Simulation summary

CdCa<sub>5</sub>O<sub>6</sub> in Cm (-1.5% [100] uniaxial strain) was studied in PBE0+D4, where its calculated energy gap equals 4.51 eV. Within HSE06@PBE, ZnMg<sub>2</sub>O<sub>3</sub> in C2/m (biaxial ε<sub>∥</sub> = -3%, (010) plane) is found to have a calculated energy gap of 4.88 eV. lithium persulfide in P6<sub>3</sub>/mmc was studied in HSE06, where its calculated energy gap equals 2.12 eV. Within r2SCAN, ThCr2Si2-type Co<sub>2</sub>BaAs<sub>2</sub> in I4/mmm is found to have a calculated energy gap of 0.00 eV. As measured, Co2BaAs2 (I4/mmm) has a band gap of 0 eV (metallic, no gap). MoCrS4 in P-6m2 (+2.4% biaxial strain in the (0001) plane, other dimensions held) was studied in r2SCAN+rVV10, where its calculated energy gap equals 0.00 eV. Within revTPSS, Pt3Fe in R-3m is found to have a calculated energy gap of 0.00 eV. Within HSEsol, SnCaF<sub>4</sub> in P2<sub>1</sub> is found to have a calculated energy gap of 4.83 eV. Within LDA, ordered Zn<sub>0.5</sub>Hg<sub>0.5</sub>Te in P3m1 (using the CdHgTe<sub>2</sub> cell parameters) is found to have a calculated energy gap of 0.00 eV. TaW4Nb3 in Cmmm (+2.25% shear strain between [001] and [010]) was studied in r2SCAN, where its calculated energy gap equals 0.00 eV. YIn<sub>3</sub>Sc<sub>4</sub>N<sub>8</sub> in Pm (biaxial ε<sub>∥</sub> = -1.6%, (001) plane) was studied in r2SCAN, where its calculated energy gap equals 1.25 eV. Within PBE+D3(BJ), ordered Hf<sub>0.5</sub>Zr<sub>0.5</sub>Cl<sub>4</sub> in P2 (biaxial ε<sub>∥</sub> = +3%, (001) plane) is found to have a calculated energy gap of 3.61 eV. cesium tetrabromopalladate(II) in P4/mmm was studied in HSE06@PBE, where its calculated energy gap equals 2.87 eV. CaGeCl<sub>4</sub> in P4/nmm was studied in HSE06, where its calculated energy gap equals 4.09 eV. HgGa in P2<sub>1</sub>3 (using the AgHg cell parameters) was studied in PBEsol, where its calculated energy gap equals 0.00 eV. Within HSE06, TiZrSr<sub>2</sub>O<sub>6</sub> in Amm2 is found to have a calculated energy gap of 3.86 eV. Within HSE06@PBE, GaBiO<sub>3</sub> in P6<sub>3</sub>/mmc is found to have a calculated energy gap of 2.52 eV. Within LDA, GeBi<sub>4</sub>Te<sub>7</sub> in P-3m1 (biaxial ε<sub>∥</sub> = +1%, (0001) plane) is found to have a calculated energy gap of 0.28 eV. In experiments on unstrained GeBi4Te7 (layered, alternating Bi2Te3 quintuple and GeBi2Te4 septuple layers, PbBi4Te7 type, P-3m1), the band gap is 0.17 eV (single crystal, 23 K, ARPES). HfSiO4 in P-3m1 (on the lattice of GeSiO4) was studied in r2SCAN, where its calculated energy gap equals 4.21 eV. Measurements on unstrained HfSiO4 (amorphous) find a band gap of 6.0 eV. Within B3PW91, aluminum antimonide in F-43m (using the GaSb cell parameters) is found to have a calculated energy gap of 2.21 eV. In the lab, unstrained AlSb (zincblende, F-43m) shows a band gap of 1.6 eV (0 K). In<sub>4</sub>B<sub>2</sub>NSb<sub>5</sub> in P3m1 was studied in PBEsol, where its calculated energy gap equals 0.00 eV. Within PBEsol, a sheet of NbMoTe4 is found to have a calculated energy gap of 0.00 eV. Within LDA, a 2D sheet of GeSb<sub>2</sub>S<sub>4</sub> (remark: doubtful: the gap is so narrow that the bands may be crossed or inverted) is found to have a calculated energy gap of 0.02 eV. Within r2SCAN, RuRhNiAl3 in P4mm is found to have a calculated energy gap of 0.00 eV. Al<sub>2</sub>SiO<sub>5</sub> in Pnnm was studied in PBE0@PBE, where its calculated energy gap equals 7.61 eV. Measurements on it find a band gap of 9.2 eV (andalusite, 300 K, normal-incidence specular reflectance). Within PBEsol, Pb6S3SeTe2 in P2/m (-1.5% biaxial strain in the (001) plane) (remark: doubtful: the gap is so narrow that the bands may be crossed or inverted) is found to have a calculated energy gap of 0.06 eV. Within RPBE, TiSiC<sub>2</sub> in P6<sub>3</sub>mc is found to have a calculated energy gap of 1.04 eV. A 2D sheet of PtSnHf<sub>4</sub>S<sub>12</sub> was studied in LDA, where its calculated energy gap equals 1.20 eV. AlCu<sub>2</sub>ScO<sub>4</sub> in C2/m was studied in r2SCAN0, where its calculated energy gap equals 4.38 eV. Within PBEsol, alpha-cristobalite germania is found to have a calculated energy gap of 3.38 eV. In experiments on GeO2 (rutile, P42/mnm), the band gap is 4.68 eV (10 K, optical absorption). Within HSE03, CoCdF<sub>4</sub> in Cmmm (collinear AFM, moments changing sign from one (001) plane to the next) is found to have a calculated energy gap of 3.38 eV. Within PBEsol, KLaO<sub>2</sub> in P6<sub>3</sub>/mmc (1.5 GPa) is found to have a calculated energy gap of 1.26 eV. Within PBE+D3(BJ), ordered Cd<sub>0.5</sub>Hg<sub>0.5</sub>S in R3m (-0.5% [11-20] uniaxial strain) (remark: doubtful: the gap is so narrow that the bands may be crossed or inverted) is found to have a calculated energy gap of 0.12 eV.